First-principles data

orthorhombic Ga$_2$AlAs$_3$ [Imm2, no. 44], under uniaxial strain of +3% in the [010] direction, other dimensions fixed | B3LYP | computed band gap 1.72 eV
trigonal Ti$_3$MoS$_7$Se [P3m1, no. 156], +2.4% uniaxial strain parallel to [11-20] | PBE+D3(BJ) | computed band gap 0.00 eV
tetragonal Ba$_4$Hf$_3$ZrO$_{10}$S$_2$ [P4mm, no. 99], ε$_{biax}$ = +1% in the (001) plane | HSE06@PBE | computed band gap 3.51 eV
SnSi2Ge3 [Imm2] | HSE06 | computed band gap 0.88 eV
trigonal InGaP$_2$ [P3m1, no. 156], +1% uniaxial strain parallel to [11-20] | GW (G0W0 from PBE) | computed band gap 1.28 eV [expt.: unstrained InGaP2 (alloy, F-43m): band gap 1.9 eV (295 K)]
monoclinic MoTiCN [Pm, no. 6], same cell size and shape as CrTiCN | HSEsol | computed band gap 0.00 eV
Al2GaInN4 [Cm, No. 8], -1.2% strain applied along the [010] axis | HSE06@PBE | computed band gap 3.04 eV
rhombohedral InGa$_3$P$_4$ [R3m, no. 160] | HSE06 | computed band gap 1.97 eV
fluorite CaF$_2$, (111) plane strained biaxially by +1%, remaining dimensions unchanged | AM05 | computed band gap 7.23 eV [expt.: unstrained CaF2 (Fm-3m): band gap 12.5 eV]
TaVC2 [P4/mmm], on the lattice of TaNbC2 | r²SCAN | computed band gap 0.00 eV
trigonal Zr$_2$HfO$_6$ [P-3m1, no. 164], same cell size and shape as Zr$_2$TiO$_6$ | GGA-PBE | computed band gap 3.55 eV
thortveitite-type Y$_2$Si$_2$O$_7$, +1% uniaxial strain parallel to [001] | HSE06 | computed band gap 6.56 eV
orthorhombic MnCoPdNi [Pmm2, no. 25], ε$_{biax}$ = +2.25% in the (100) plane | GGA-PBEsol | computed band gap 0.00 eV
trigonal In$_2$GaN$_3$ [P3m1, no. 156], sheared by +4.5% between the [1-100] and [0001] axes | RPBE | computed band gap 0.29 eV
rhombohedral GaAlN$_2$ [R-3m, no. 166] | PBE0@PBE | computed band gap 4.36 eV
AsGa2AlN4 [P-4m2] | LAK (remark: doubtful: the gap is so narrow that the bands may be crossed or inverted) | computed band gap 0.11 eV
hexagonal SrLiSn [P6$_3$/mmc, no. 194] | LDA | computed band gap 0.00 eV
orthorhombic Ag$_6$ZnSn [Pmm2, no. 25], ε$_{biax}$ = +1.2% in the (100) plane | GGA-PBEsol | computed band gap 0.00 eV
trigonal Ba$_2$SbI [P3m1, no. 156] | B3PW91 | computed band gap 2.62 eV
Mn$_2$PSbS$_6$, two-dimensional (2D) nanosheet, same cell size and shape as Mn$_2$PAsS$_6$ | GGA-PBE (remark: doubtful: the gap is so narrow that the bands may be crossed or inverted) | computed band gap 0.13 eV
orthorhombic Ge$_2$N$_2$O [Cmc2$_1$, no. 36], -1.2% uniaxial strain parallel to [001] | GGA-PBEsol | computed band gap 2.63 eV
HgMnTe2 [P-3m1] | HSEsol | computed band gap 0.00 eV
tetragonal Ga$_2$AlP$_3$ [I-4m2, no. 119] | GW (G0W0 from PBE) | computed band gap 2.25 eV
cubic perovskite SrZrO$_3$, under 5 GPa pressure | LDA | computed band gap 3.34 eV